Calculated properties

Crystal; Symmetry; System; Theory; Remark; Volume per atom [Å³ per atom]; experiment
rhombohedral NaLuPoTe; R-3m, rhombohedral; 2 + 2 superlattice; r2SCAN+D3(BJ)-ATM+SOC; -; 31.2; -
monoclinic RbAgO2; C2/c, monoclinic; -; SevenNet-l3i5+D3(BJ) (machine-learned potential); -; 22.1; -
orthorhombic BaMg2Se3; Immm, orthorhombic; -; PET-OMat-S (machine-learned potential); -; 27.1; -
tetragonal LaRu2Si2B; P4/mmm, tetragonal; -; SCAN; -; 15.4; -
orthorhombic Mn2Al2SiGe; Imma, orthorhombic; -; DFT (PBEsol); -; 14.0; -
trigonal TiSnPtSe6; P3m1, trigonal; +3.6% biaxial strain in the (0001) plane; rev-vdW-DF2; -; 24.3; -
rhombohedral PbSnSeTe; R3m, rhombohedral; -; PBEsol+SOC; -; 29.6; -
hexagonal YPdAs; P63mc, hexagonal; -; optB88-vdW; -; 20.3; -
Pd3Al; P4/mbm; -; EAM (force field); doubtful; 15.2; -
orthorhombic PtPd; Pmmn, orthorhombic; -; PET-OMAD-S (machine-learned potential); -; 14.7; -
monoclinic ordered In0.5Ga0.5As; Cm, monoclinic; -; DFT (PBEsol); -; 25.3; -
In3GaS3Se3; R3; -3% biaxial strain in the (0001) plane; DFT (PBEsol); -; 21.9; -
Nb3Ti4Mo; P4/mmm; -; r2SCAN+SOC; -; 17.0; -
orthorhombic Fe3MnCo2; Cmmm, orthorhombic; -; DFT (PBEsol); doubtful; 10.3; -
monoclinic K2HgSiS2Se2; C2, monoclinic; -; DFT (PBEsol); -; 25.3; -
cubic SrAg; Pm-3m, cubic; -; MACE-MPA-0 (machine-learned potential); -; 31.0; SrAg (Pnma): volume 31.59 Å³/atom (diffraction)
NiAs-type magnesium selenide; P63/mmc, hexagonal; +2% biaxial strain in the (0001) plane; LAK; -; 21.5; -
orthorhombic KC; Immm, orthorhombic; -; DFT (r2SCAN); -; 26.3; KC (C2/m): volume 32.07 Å³/atom (diffraction)
orthorhombic Ca4MgTe2S3; Imm2, orthorhombic; -; HISS; -; 25.8; -
orthorhombic MnCo2Pb3; Cmmm, orthorhombic; -; HSEsol; -; 20.7; -
cubic MgTlCl3; Pm-3m, cubic; -; vdW-DF-cx; -; 24.8; -
Ag5InO4; P2/m; -; DFT (r2SCAN); -; 13.9; -
hexagonal Mn2Ge; P63/mmc, hexagonal; -0.5% biaxial strain in the (0001) plane; OFR2; -; 12.3; -
tetragonal SrNb2Pt2; I4/mmm, tetragonal; -; HISS; -; 21.4; -